When BaSrSnTiO6 in Pmm2 is calculated with GW (G₀W₀@PBE), the calculated smallest direct gap is 4.989 eV.

We ran rev-vdW-DF2 on Cu2InGaS4 in I-4 and found that its calculated smallest direct gap is 0.419 eV.

We ran DFT-PBE on Mo₂TaC₃ in P6̄m2 (+0.8% [0001] uniaxial strain) and found that its volume is 10.9 Å³ per atom.

We ran DFT (r2SCAN) on AgAlTe2 in I-42d and found that its lowest optical phonon at the zone centre (negative if imaginary) is 31.82 cm⁻¹, its mean electronic relative permittivity is 7.581 and its long-wavelength refractive index (mean over directions) is 2.753.

When fcc nickel ((111)-plane biaxial strain: +1.6%) is calculated with DFT-PBE, the density of states within about 0.2 eV of the Fermi level is 1.734 states/eV per atom, the mean Fermi velocity is 2.702 10⁵ m/s, the spin polarisation near the Fermi level is -79.54 %, the largest spin moment on one atom is 0.632 μB, the energy relative to the unstrained cell is 6.684 meV/atom and the mean in-plane stress, positive in tension is 6.033 GPa. Measurements on unstrained Ni (Fm-3m) find an ordered moment of 0.62 μB (for Ni, neutron scattering).

We ran DFT-PBE on Ca₂OTe in R3̄m and found that its hole mass (harmonic mean over directions) is 0.354 m_e.

When YLaMnO₄ in I4mm (keeping the MgLaYO₄ lattice) is calculated with DFT-PBE, the net moment is 0.54 μB per atom.

When Al3InN4 in Cm (-1.5% uniaxial strain along [010]) is calculated with DFT (r2SCAN), the energy relative to the unstrained cell is 2.483 meV/atom and the uniaxial stress, positive in tension is -4.439 GPa.

When GaNaSeTe in P6̄m2 (keeping the InGaSeTe lattice) is calculated with DFT (LDA), the density of states within about 0.2 eV of the Fermi level is 0.745 states/eV per atom.

We ran DFT-PBEsol on TaAs (tantalum arsenide) in I4₁md and found that its volume is 17.1 Å³ per atom.

When AlSc₂YN₄ in I4/mmm is calculated with LAK, the hole mass (harmonic mean over directions) is 0.409 m_e.

When Sn₂CoCu₅ in Pmm2 (under 2.5 GPa) is calculated with DFT (r2SCAN), the density of states at the Fermi level is 0.496 states/eV per atom.

When NbTaGe2 in P4/mmm is calculated with DFT (LDA), the elastic Debye temperature is 328.6 K.

We ran HSE06@PBE on GaInS₂ in P6̄m2 and found that its calculated band gap is 1.77 eV.

We ran DFT (r2SCAN) on CSi₂O₆ in C222 (remark: doubtful) and found that its hole mass (harmonic mean over directions) is 2.422 m_e.

We ran rev-vdW-DF2 on PbTaCSn in P3m1 and found that its lattice constant a is 3.354 Å, its lattice constant c is 26.12 Å, its density is 10.16 g/cm³ and its mean distance to the nearest neighbour is 2.386 Å.

We ran SevenNet-0 (machine-learned potential) on Sr2MgPb2O7 in P-421m and found that its energy of formation is -1.81 eV per atom.

When Co₄MoTi in F4̄3m is calculated with MACE-MPA-0 (machine-learned potential), the volume is 12.3 Å³ per atom.

When GaIn₂PAs₂ in Cm (ε_biax = +2% in the (001) plane, all other strains zero) is calculated with SevenNet-l3i5 (machine-learned potential), the energy relative to the unstrained cell is 8.133 meV/atom and the mean in-plane stress, positive in tension is 2.352 GPa.

We ran vdW-DF-cx on villiaumite (sodium fluoride) (-1% [110] uniaxial strain) (remark: without LO-TO splitting) and found that its top optical phonon is 235 cm⁻¹. As measured, unstrained NaF (Fm-3m) has a highest zone-centre phonon of 250.5 cm⁻¹.

When Chevrel-phase Mo₆NaSe₈ (under 2 GPa) is calculated with r2SCAN+rVV10, the density of states within about 0.4 eV of the Fermi level is 0.496 states/eV per atom.

We ran DFT-PBE on Al₃TiRu₂ in Pmmm and found that its volume is 14.5 Å³ per atom.

When Heusler TiCo2Mn in Fm-3m (+1.2% shear strain between [110] and [001]) is calculated with DFT-PBE, the mean distance to the nearest neighbour is 2.514 Å, the shortest distance from Co to its first shell of neighbours is 2.514 Å and the longest distance from Co to its first shell of neighbours is 2.543 Å.

When LaLuO₃ (lanthanum lutetium oxide) in P2₁/m ((100)-plane biaxial strain: +2.4%) is calculated with DFT-PBEsol, the energy relative to the unstrained cell is 11.28 meV/atom and the mean in-plane stress, positive in tension is 5.277 GPa.

When HfZrO4 in P-4m2 (+4.5% shear strain between [001] and [110]) is calculated with DFT-PBEsol (remark: without LO-TO splitting), the top optical phonon is 658 cm⁻¹.

When AlSc₄N₅ in I4/mmm is calculated with SevenNet-l3i5 (machine-learned potential), the elastic constant C44 is 151.3 GPa, the Poisson's ratio (Hill average) is 0.226, the longitudinal speed of sound in a polycrystal is 9.697 km/s, the transverse speed of sound in a polycrystal is 5.768 km/s and the elastic Debye temperature is 854.9 K.

We ran optB86b-vdW on AgInO₂ (silver indium oxide) in P4/mmm and found that its mean Fermi velocity is 2.271 10⁵ m/s.

When IrRu₃ in Pmm2 is calculated with revTPSS, the density of states within about 0.2 eV of the Fermi level is 0.813 states/eV per atom and the mean Fermi velocity is 5.771 10⁵ m/s.

We ran PBE+U on V₂BaLi₂O₇ in Cmcm and found that its volume is 11.0 Å³ per atom.

We ran DFT (r2SCAN) on a nanosheet of Ga₂TeSe (remark: doubtful) and found that its electron affinity is 4.05 eV.

When SrRuO₃ (SRO) in Pnma is calculated with DFT (LDA), the density of states within about 0.4 eV of the Fermi level is 0.832 states/eV per atom.

We ran DFT-PBE on BaSrTi₂O₆ (BST50) in Amm2 (remark: doubtful) and found that its hole mass (harmonic mean over directions) is 1.243 m_e.